Simulation summary

When ordered GaSe0.75S0.25 (space group P63mc) is calculated with rVV10, the energy of formation is -0.60 eV/atom. We ran MACE-MPA-0 (machine-learned potential) on La2PtAl3 (space group R-3m) and found that its energy of formation is -0.73 eV/atom. When ordered AlSb0.5As0.5 (space group P4/mmm) is calculated with PBEsol (remark: doubtful), the lowest optical phonon at the zone centre (negative if imaginary) is -49.41 cm⁻¹. We ran rVV10 on V3Se2 (space group I4/mmm) (on the lattice of V3Te2) and found that its lowest optical phonon at the zone centre (negative if imaginary) is 37.08 cm⁻¹. We ran PET-MAD-S 1.6 (machine-learned potential) on strontium telluride (space group P63/mmc) (at 1.5 GPa) (remark: without LO-TO splitting) and found that its top optical phonon is 172 cm-1. When BaSrPtO3 (space group C2/m) is calculated with DD-PBE0+SOC, the calculated smallest direct gap is 2.161 eV. When Hf2NiIr (space group Fm-3m) is calculated with r2SCAN, the density is 15.18 g/cm³, the mean distance to the nearest neighbour is 2.785 Å, the lattice constant a is 6.431 Å and the mean distance from the Ni site to its 8 nearest neighbours is 2.785 Å. We ran WC on SrZn2AlSi (space group I4mm) and found that its density of states within about 0.2 eV of the Fermi level is 0.238 states/eV per atom. We ran optB88-vdW on TiAsPS6 (space group R3) and found that its calculated band gap is 1.08 eV. We ran PBE0 on MgZn4Se4Te (space group Imm2) and found that its calculated smallest direct gap is 2.799 eV. We ran WC on VNb4N5 (space group P-6m2) and found that its volume is 10.3 Å³/atom. As measured, unstrained TiS2 (C2/m) has a volume of 39.12 Å³/atom (diffraction). When titanium disulfide (space group P63mc) (+0.8% biaxial strain in the (0001) plane) is calculated with r²SCAN+D3(BJ), the volume is 19.7 Å³/atom. When MgBeGe2P4 (space group I-4) (-3.6% biaxial strain in the (001) plane, other dimensions held) is calculated with r²SCANh, the calculated band gap is 1.82 eV. When TiSnPtSe6 (space group P3m1) (+2.4% biaxial strain in the (0001) plane) is calculated with r²SCAN+D3(BJ), the lowest optical phonon at the zone centre (negative if imaginary) is 21.67 cm⁻¹. When Na2HgS2 (space group I4/mmm) is calculated with r2SCAN (remark: doubtful), the hole mass (harmonic mean over directions) is 1.134 m_e. When MgSn2HgTe4 (space group P2/m) is calculated with PBEsol (remark: without LO-TO splitting), the top optical phonon is 191 cm-1.